First-principles data

Formula  Symmetry  Case  experiment  Theory  Remark  Computed band gap [eV]
In<sub>3</sub>Rh<sub>4</sub>Sc  R-3m  +2.25% shear strain between [1-100] and [0001]  -  HSEsol  -  0.00
AuLaO<sub>2</sub>  Pnnm  +1% biaxial strain in the (010) plane  -  optB88-vdW  -  2.45
In<sub>2</sub>Au<sub>2</sub>CaSr  P-3m1  -  -  OFR2  -  0.00
t-zirconia  -  +2.25% shear strain between [001] and [110]  unstrained ZrO2 (tetragonal, P42/nmc): band gap 5.8 eV  WC  -  3.91
A-dysprosium oxide  -  on the lattice of Pm2O3  unstrained Dy2O3 (Ia-3): band gap 4.9 eV (optical edge)  GAM  doubtful: the cell isn't fully relaxed  0.00
Ti<sub>2</sub>YN<sub>3</sub>  I4/mmm  on the lattice of YZr2N3  -  PBEsol  -  0.00
Cd<sub>3</sub>CaSe<sub>2</sub>Te<sub>2</sub>  P3m1  -  -  HSE06  -  1.46
RuMg<sub>2</sub>H<sub>6</sub>  Fm-3m  at 12 GPa  -  r²SCAN  -  3.65